Calculated properties

Crystal & Space group & System & Theory & Remark & Result & measured \\
\hline
WSeTe & - & isolated sheet & DFT (PBE) & - & lowest q = 0 optical phonon frequency ν$_{opt}$ (minus sign if imaginary) 136.0 cm⁻¹ & - \\
CGeSi$_{14}$ & P-4m2 & - & DFT (PBEsol) & - & calculated E$_g$ 0.00 eV & - \\
BaMn$_2$HfO$_6$ & R3 & - & PET-OMat-S (machine-learned potential) & - & bulk modulus 110 GPa & - \\
GeSSe & - & sheet & PET-OMat-S (machine-learned potential) & without LO-TO splitting & highest optical phonon frequency at Γ 353 cm⁻¹ & - \\
Sn3Si5 & Cm & -1.2% uniaxial strain along [100] & PET-OMat-S (machine-learned potential) & - & volume 25.4 A^3/atom & - \\
Zr2GeSiS2 & P-4m2 & +0.8% biaxial strain in the (001) plane & DFT (PBEsol) & - & lattice parameter a 3.589 Å; c-axis length 7.955 Å; crystal density 5.629 g/cc; average nearest-neighbor distance 2.627 Å; shortest Ge–neighbor distance in the first coordination shell 2.538 Å; longest Ge bond length in the first coordination shell 2.825 Å & - \\
InGaO$_3$ & Cm & - & DFT (PBEsol) & - & lattice parameter a 12.19 Å; unit-cell edge length b 3.179 Å; c-axis length 6.434 Å; crystal density 6.446 g/cc; average nearest-neighbor distance 1.955 Å; ∠(a, c) of the conventional cell 106.1 deg & - \\
PtCu$_5$ & C2/m & - & r2SCAN meta-GGA & - & shortest Pt–neighbor distance in the first coordination shell 2.599 Å; longest Pt bond length in the first coordination shell 2.692 Å & - \\
Hf$_2$ZrSSe$_5$ & P3m1 & biaxial ε$_∥$ = +1.6%, (0001) plane & PBE+D3(BJ) & - & lattice parameter a 3.769 Å; c-axis length 17.93 Å; crystal density 6.590 g/cc; average nearest-neighbor distance 2.658 Å; shortest S–neighbor distance in the first coordination shell 2.568 Å; longest S bond length in the first coordination shell 2.568 Å & - \\
Cs$_2$PdF$_4$ & I4/mmm & - & DFT (PBEsol) & - & calculated E$_g$ 0.00 eV & - \\
MgZn$_5$As$_4$ & P-42m & cell parameters taken from MgCd$_5$As$_4$ & DFT (PBE) & - & calculated E$_g$ 0.00 eV & - \\
Co$_6$AgNi & P-6m2 & - & MACE-MPA-0 (machine-learned potential) & - & volume 11.8 A^3/atom & - \\
Fe$_3$SnGe & R3m & biaxial ε$_∥$ = -0.75%, (0001) plane & DFT (PBE) & - & net magnetization 1.18 μB/atom & - \\
Sr2AlTaO6 & P4/mmm & - & DFT (PBEsol) & - & Hill shear modulus 118.5 GPa; Hill-averaged Young's modulus 291.9 GPa; C11 380.1 GPa; C12 95.46 GPa; C13 99.34 GPa & - \\
LuNbS6 & - & 2D slab, in-plane uniaxial ε = +3%, ⊥ shortest lattice translation & DFT (PBEsol) & - & lattice parameter a 3.428 Å; unit-cell edge length b 5.195 Å; average nearest-neighbor distance 2.305 Å; thickness d from the bottommost to the topmost atom 6.073 Å; shortest Nb–neighbor distance in the first coordination shell 2.484 Å; longest Nb bond length in the first coordination shell 2.696 Å & - \\
K$_3$As$_5$O$_9$ & P31m & - & r2SCAN meta-GGA & - & average electron effective mass 0.66 m0 & - \\
Ti$_7$V & P-6m2 & +2% equibiaxial strain in (0001), other strain components zero & DFT (PBEsol) & doubtful & elastic strain energy 8.017 meV per atom & - \\
PbBiFeTiO$_6$ & Imm2 & - & DFT-LDA & - & net magnetization 0.50 μB/atom & - \\
molybdenum ditelluride & - & isolated sheet, ε$_{biax}$ = +0.5% in plane & HSE06 hybrid DFT & - & calculated direct band gap 1.692 eV & - \\
Sr$_2$SnPbO$_6$ & Pmm2 & - & DFT (PBEsol) & - & crystal density 6.879 g/cc; average nearest-neighbor distance 2.167 Å; lattice parameter a 4.122 Å; unit-cell edge length b 8.315 Å; c-axis length 4.205 Å; ⟨d⟩ from the Pb site to its 6 NNs 2.118 Å & - \\
ZrSi$_4$Ge$_5$ & Imm2 & - & DFT (PBEsol) & - & D(E) averaged from about 0.2 eV below to about 0.2 eV above E$_F$ 0.277 states/eV per atom & - \\
WMo$_3$Se$_8$ & P-6m2 & biaxial ε$_∥$ = +1%, (0001) plane & PBE0@PBE & - & calculated E$_g$ 1.92 eV & - \\
OsGe & P2$_1$3 & cell parameters taken from OsSi & DFT-LDA & without LO-TO splitting & highest optical phonon frequency at Γ 341 cm⁻¹ & - \\
tungsten & - & - & DFT-LDA & - & D(E) averaged from about 0.2 eV below to about 0.2 eV above E$_F$ 0.482 states/eV per atom; mean Fermi speed 8.040 10⁵ m/s & - \\
Ba$_2$SbVO$_6$ & Amm2 & - & DFT (PBE) & - & ΔE$_f$ -2.40 eV atom⁻¹ & - \\
CdPbSeTe & Pmm2 & on the lattice of CdHgSeTe & DFT (PBE) & - & calculated E$_g$ 0.20 eV & - \\
B-α cesium tin triiodide & - & -0.8% strain applied along the [001] axis & r2SCAN meta-GGA & - & volume 48.4 A^3/atom & unstrained CsSnI3 (Pnma): volume = 43.59 Å³/atom (300 K, diffraction) \\
Cu3Au-type PtNi$_3$ & - & - & r2SCAN meta-GGA & - & net magnetization 0.71 μB/atom & saturation moment per atom = 0.415 μB (Cu3Au type, 0 K, ordered state) \\
titania & Fm-3m & cell parameters taken from ZrO$_2$ & PBE+U & - & average electron effective mass 0.92 m0 & unstrained TiO2 (anatase, I41/amd): electron mass = 1 m_e (single crystal) \\
IrIn$_6$Si$_2$O$_8$ & Fm-3m & -3.6% equibiaxial strain in (001), other strain components zero & SevenNet-0 (machine-learned potential) & - & elastic strain energy 24.33 meV per atom; mean biaxial stress (tension positive) -7.486 GPa & - \\
GaSbBr & P-3m1 & - & PBE+D3(BJ) & - & crystal density 5.715 g/cc; average nearest-neighbor distance 2.833 Å; lattice parameter a 4.147 Å; c-axis length 10.59 Å; ⟨d⟩ from the Br site to its 3 NNs 3.043 Å & - \\
LaAgZnAs$_2$ & P3m1 & +5.4% shear, axes [1-100] and [0001] & MACE-MPA-0 (machine-learned potential) & - & elastic strain energy 3.095 meV per atom; shear stress σ$_s$ 0.931 GPa & - \\